{"compound": "TiBi₂FeO₆", "space_group": "C2/m, no. 12", "method": "DFT (PBEsol)", "remark": "doubtful", "largest spin moment on one atom [μB]": 1.587}
{"compound": "HfTi2VO8", "space_group": "Pm", "system": "+2.4% uniaxial strain along [100], other dimensions held", "method": "r2SCAN+D3(BJ)-ATM", "largest spin moment on one atom [μB]": 0.787}
{"compound": "WTi₃O₈", "space_group": "C222, no. 21", "system": "-1.5% biaxial strain in the (010) plane", "method": "PW91", "largest spin moment on one atom [μB]": 0.475}
{"compound": "GdMn₂F₈", "space_group": "I4̄2m, no. 121", "method": "PBE+U", "largest spin moment on one atom [μB]": 6.850}
{"compound": "Mn₂RhC₂", "space_group": "Cmcm, no. 63", "method": "DFT (PBE)", "largest spin moment on one atom [μB]": 3.330}
{"compound": "SrNiSi2O6", "space_group": "C2/c", "system": "on the lattice of CaNiSi2O6", "method": "DFT (PBE)", "largest spin moment on one atom [μB]": 1.616}
{"compound": "MnP-type FeP", "space_group": "Pnma", "method": "DFT (PBE)", "largest spin moment on one atom [μB]": 0.628, "measured": "ordered moment = 0.37 μB (for Fe, 4.2 K, Fe II site)"}
{"compound": "Ca₃MnVO₆", "space_group": "R3̄c, no. 167", "method": "DFT (r2SCAN)", "largest spin moment on one atom [μB]": 4.400}
{"compound": "pyrochlore Nd₂Ir₂O₇", "system": "+4.5% biaxial strain in the (001) plane, other dimensions held", "method": "DFT (PBE)", "largest spin moment on one atom [μB]": 2.863, "energy relative to the unstrained cell [meV/atom]": 58.11, "mean in-plane stress, positive in tension [GPa]": 15.04, "measured": "unstrained Nd2Ir2O7 (pyrochlore, Fd-3m): ordered moment = 2.4 μB (powder, for Nd, neutron scattering)"}
{"compound": "Na₂LuCoF₇", "space_group": "Imma, no. 74", "method": "PBE+U", "largest spin moment on one atom [μB]": 2.780}
{"compound": "MgMnF₄", "space_group": "Cmmm, no. 65", "system": "on the lattice of MgCoF4", "method": "LAK", "largest spin moment on one atom [μB]": 4.601}
{"compound": "NiP₂GeSe₆", "space_group": "C2, no. 5", "method": "vdW-DF-C09", "largest spin moment on one atom [μB]": 1.112}